rev-vdW-DF2 gives WHfS$_4$ (P$\bar{6}$m2, No. 187) (biaxial ε$_∥$ = -0.8%, (0001) plane) an out-of-plane strain normal to (0001) of 0.254 %. PBE+U predicts that Na$_4$TlMnO$_4$ (Pmn2$_1$, No. 31) has a formation energy of -1.5 eV/atom. HSEsol predicts that VAlO$_3$ (R3c, No. 161) (antiferromagnetic order between adjacent (0001) planes) has a theoretical E$_{gap}$ of 3.1 eV. r2SCAN predicts that Li4Nb3Mn3Te2O16 (Cm) (+2.4% uniaxial strain along [010]) (remark: not the ground state; doubtful) has a hole effective mass (harmonic mean over directions) of 5.527 m₀. PBE predicts that 2H-gallium(III) phosphide has an atomic volume of 21 Å3/atom. Experiment gives GaP (F-43m) a volume of 20.24 Å³/atom (diffraction). PBE+D3(BJ) predicts that lithium metaphosphate (LiPO$_3$) (R3m, No. 160) has an elastic stiffness c44 of -2.03 GPa. PET-OMat-S (machine-learned potential) gives Cr$_2$ZrCN$_2$ (I4mm, No. 107) (biaxial ε$_∥$ = -1.2%, (001) plane) an atomic volume of 10 Å3/atom. PBE predicts that gamma-Nb$_4$N$_3$ (biaxial ε$_∥$ = +1.5%, (110) plane) has an out-of-plane strain normal to (110) of -1.140 %. r2SCAN gives rock-salt SnSe (Fm-3m) a lattice parameter a of 6.016 Å, a D$_{calc}$ of 6.031 g/cm³ and an average nearest-neighbor distance of 3.008 Å. In experiments on SnSe (Fm-3m), a = 6.02 Å (cF8). In experiments on SnSe (orthorhombic, Pnma), the density is 6.18 g/cm³. r2SCAN predicts that CsCl-type YZn has a mean density of states in a window of roughly ±0.2 eV centred on E$_F$ of 0.907 states/eV per atom and a Fermi-surface average of v$_F$ of 3.843 10⁵ m/s. r2SCAN predicts that ordered Mg$_{0.5}$Zn$_{0.5}$Cu$_3$ (P4/mmm, No. 123) (biaxial ε$_∥$ = -1.6%, (110) plane) has a mean density of states in a window of roughly ±0.2 eV centred on E$_F$ of 0.278 states/eV per atom, a strain-induced change in total energy of 5.158 meV atom⁻¹ and a mean in-plane stress σ$_∥$ (positive = tensile) of -3.903 GPa. SevenNet-l3i5 (machine-learned potential) predicts that HgPd2Sc (#225) has an atomic volume of 18 Å3/atom. PBEsol predicts that AgLi2F3 (Immm) (at 4.5 GPa) has an atomic volume of 10 Å3/atom. GFN1-xTB (tight binding) predicts that 4H-silicon carbide (biaxial ε$_∥$ = -1.6%, (11$\bar{2}$0) plane) has a hole effective mass (harmonic mean over directions) of 0.912 m₀, a strain-induced change in total energy of 8.380 meV atom⁻¹ and a mean in-plane stress σ$_∥$ (positive = tensile) of -7.543 GPa. Experimentally, unstrained SiC (4H, P63mc) has a hole mass of 1 m_e (density-of-states). GLLB-SC gives a 2D slab of PbCdBr$_4$ (biaxial in-plane strain ε = -0.5%) a hole effective mass (harmonic mean over directions) of 1.193 m₀. MACE-MPA-0 (machine-learned potential) gives Hf$_2$MnNi (P4/mmm, No. 123) a lowest zone-center optical phonon frequency (negative if imaginary) of 72.22 cm^-1. PBE predicts that TaMoN (P4/nmm, No. 129) has a mean density of states in a window of roughly ±0.2 eV centred on E$_F$ of 0.264 states/eV per atom. PW91 predicts that Co$_3$NiSi$_8$ (R$\bar{3}$m, No. 166) (at 5 gigapascals) has a mean density of states in a window of roughly ±0.4 eV centred on E$_F$ of 0.266 states/eV per atom. SevenNet-0 (machine-learned potential) predicts that Ga2AlAs2Sb (P3m1) has an atomic volume of 26 Å3/atom. PBEsol predicts that hexagonal Mg$_2$Ni (biaxial ε$_∥$ = +0.75%, (10$\bar{1}$0) plane) has a c-axis lattice parameter of 13.17 Å, a D$_{calc}$ of 3.537 g/cm³, an average nearest-neighbor distance of 2.621 Å, a d$_{min}$(Ni–first shell) of 2.566 Å, a largest Ni–ligand distance in the first coordination shell of 2.675 Å and an out-of-plane strain normal to (10$\bar{1}$0) of -0.477 %. In the lab, unstrained Mg2Ni (hexagonal, P6222) shows a = 5.19, c = 13.22 Å and a density of 3.43 g/cm³ (calculated from unit cell). rev-vdW-DF2 predicts that TiMoS$_2$Te$_2$ (P$\bar{6}$m2, No. 187) (biaxial ε$_∥$ = +1.5%, (0001) plane) has an atomic volume of 22 Å3/atom. rigid-ion Morse (force field) gives MgZn$_5$O$_6$ (Cm, No. 8) (biaxial ε$_∥$ = +1.6%, (001) plane) a strain-induced change in total energy of 3.000 meV atom⁻¹ and a mean in-plane stress σ$_∥$ (positive = tensile) of 2.539 GPa. WC gives a 2D slab of indium(I) chloride (InCl) a hole effective mass (harmonic mean over directions) of 0.679 m₀. PBEsol predicts that PbSrSn$_2$O$_6$ (P$\bar{6}$m2, No. 187) has a formation energy of -1.6 eV/atom.